Simulation summary

r²SCAN+U gives ZrTiVO6 (P21/c) a largest atomic moment of 0.76 μB, a magnetisation of 0.00 T and a lead of parallel spins over the best other order of -0.8 meV per magnetic atom. r²SCAN+rVV10 gives BiGaTiS5 (Pna2_1) a volume of 21.9 Å³ per atom. a Pourbaix diagram (r²SCAN, with tabulated energies of ions and oxides) gives PtHg (P4/mmm) a share of its atoms other than O and H that dissolve or leave as gas at pH 1 and 0.8 V of 0.00 %, a volume of the solids with oxygen that it turns into at pH 1 and 0.8 V, over its own of 0.0 and a driving force to decompose in water at pH 1 and 0.8 V of 0.08 eV per atom. DFT-PBEsol gives Zr2TaFe6 (P-3m1) a magnetic moment of 0.94 μB per atom. r²SCAN+rVV10 predicts that Be2AlPN4 (Pc) has a formation energy of -1.34 eV per atom. DFT (r2SCAN) predicts that Ta19Ir18Cu3 (P4/mmm) has a volume of 15.6 Å³ per atom. DFT-PBEsol gives Fe9C (P6_3mc) an anisotropy field in PBEsol of 3.70 T, a magnetic hardness κ in PBEsol of 0.94, a bound on the energy product in PBEsol of 889 kJ/m³ and a magnetisation μ0M in PBEsol of 2.11 T. DFT (r2SCAN) predicts that La3Ag3Al2 (P2_1/m) has a formation energy of -0.38 eV per atom. DFT (r2SCAN) gives SrLa3SbSe4 (Pnma) a volume of 32.5 Å³ per atom. r²SCAN+rVV10 predicts that K4Cu2(O2)(OH)6·10H2O (P-1) has a density of 1.99 g/cm³ and a cohesive energy of 3.59 eV/atom. r²SCAN+rVV10 gives Cu2CdMn3O8 (P4_332) a magnetic moment of 0.64 μB per atom. DFT (r2SCAN) gives BeZnGe2Sb4 (I-42m) a density of 5.47 g/cm³, an energy above competing phases of 26 meV/atom, a cohesive energy of 2.92 eV/atom and a states at Fermi level of 0.05 per eV per atom. r²SCAN+rVV10 predicts that Ga3Se4 (Pnnm) has a formation energy of -0.67 eV per atom. r²SCAN+rVV10 gives BiGa3O6 (Pbca) a computed band gap of 3.08 eV. DFT (r2SCAN) gives VN (P6_3/mmc) a density of 6.37 g/cm³, an energy above competing phases of 40 meV/atom, a cohesive energy of 6.04 eV/atom and a states at Fermi level of 0.24 per eV per atom. Experiment gives VN (NaCl type, Fm-3m) a cohesive energy of 6.34 eV per atom. Experiment gives VN (cubic, Fm-3m) a density of 6.11 g/cm³. DFT (r2SCAN) gives Fe4Al4Si (P4/m) a largest atomic moment of 1.92 μB, a magnetisation of 0.00 T, a size of the spin polarisation at Fermi level of 0.00 % and a lead of parallel spins over the best other order of -68.9 meV per magnetic atom. DFT (r2SCAN) predicts that SrHfAs2 (R-3m) has a magnetic moment of 0.00 μB per atom. PBEsol+DMFT at 300 K with a fixed double counting predicts that tetragonal Mn2B (I4/mcm) (double counting: fixed, bands: pbesol, kelvin: 300) has a magnetic ions' share of the states at the poorer edge of the gap by DMFT, taken as 0 if there is no gap or a wide band sets it of 0.00 %. r²SCAN+U gives NiFe2O4 (Cm) a magnetic moment of 0.00 μB per atom. In experiments on NiFe2O4 (inverse spinel, Fd-3m), the saturation moment per atom is 0.343 μB (0 K). derived from DFT (r²SCAN) predicts that Cs4Ag2VPS8 (P-1) has a band gap of the r2SCAN run from which G0W0 starts of 1.73 eV. DFT (r2SCAN) predicts that Cr4MnFe2 (I4/mmm) has a formation energy of 0.26 eV per atom. r²SCAN+DMFT at 600 K with a fixed double counting, paramagnetic predicts that Cr2Au2C (P-3m1) (double counting: fixed, bands: r2scan, kelvin: 600) has a paramagnet's gap by DMFT of 0.0 eV, a paramagnet's largest lasting local moment along one axis by DMFT of 0.89 μB and a largest instantaneous local moment along one axis by DMFT of 2.20 μB. r²SCAN+D4 gives the (0001) surface plane of Bi4As2Te3 (P-3m1) a surface energy of 0.19 J/m². DFT (r2SCAN) predicts that TiMo4Ga2 (Pmm2) has a density of 8.97 g/cm³, an energy above competing phases of 14 meV/atom, a cohesive energy of 4.96 eV/atom and a states at Fermi level of 0.46 per eV per atom. DFT (r2SCAN) gives Mn2PdPt (Cmmm) an energy to give off solid Mn of 0.93 eV per Mn atom. DFT (r2SCAN) predicts that Nb6C (P21/m) (no spin) has a volume of 16.2 Å³ per atom. r²SCAN+rVV10 predicts that Zr5O2N4I4 (Pmm2) has a volume of 21.4 Å³ per atom. hybrid DFT (HSE06) predicts that TiSe5 (Cmcm) has a computed band gap of 0.00 eV. DFT (r2SCAN) gives the (110) surface plane of C5A3 (Ca5Al6O14) a surface energy of 1.29 J/m². r²SCAN+rVV10 gives GeSb2S7 (P-42_1m) a magnetic moment of 0.00 μB per atom. DFT (r2SCAN) predicts that Zr18O11 (Cmc2_1) (treated as non-magnetic) has a computed band gap of 0.00 eV. DFT (r2SCAN) predicts that VRu2B (P21/m) has a volume of 11.3 Å³ per atom.